C16H16N4O6S2 (P-1): calculated and measured properties

Volume. Calculations give 9.55 Å³/atom with r²SCAN+rVV10. Measurements give 10.17 Å³/atom (293 K, diffraction).